Simulation summary

[optB86b-vdW] Cu2AuSn in Fm-3m, cubic: N(E) within ~0.2 eV of EF = 0.263 states/eV per atom, mean Fermi speed = 10.97 10⁵ m/s
[r2SCAN] BaGe in P6_3/mmc, hexagonal, wurtzite input cell: N(E) within ~0.2 eV of EF = 2.705 states/eV per atom, total energy with respect to the Cmcm structure = 888.6 meV/atom
[PBE] HfZr2TiO8 in I-42m, tetragonal, +1.6% axial strain along [001] at fixed cross-section (remark: doubtful): CBM effective mass = 3.00 m₀
[PBE] LaScAl2O6 in Imm2, orthorhombic: CBM effective mass = 1.74 m₀
[PBE] CoMoSi2 in P4/mmm, tetragonal: formation energy from the elements = -0.27 eV atom⁻¹
[PBE+D3(BJ)] CuGaS2 in P4/mmm, tetragonal (remark: without LO-TO splitting): top zone-centre optical mode = 330 cm⁻¹ [lab value: CuGaS2 (chalcopyrite, I-42d): highest zone-centre phonon = 372 cm⁻¹ (Raman spectroscopy)]
[PBEsol] rhombohedral Sb in R-3m, rhombohedral, (11-20) plane strained biaxially by +2.25%: out-of-plane strain normal to (11-20) = -1.367 %
[TASK] ordered Ga0.25Al0.75N in P-4m2, tetragonal, (110) plane strained biaxially by -2.4%: calculated smallest valence-to-conduction band gap at the same k-point = 4.519 eV [lab value: Ga0.25Al0.75N (alloy, wurtzite, P63mc): band gap = 5.25 eV (film, 300 K, deep-UV photoluminescence)]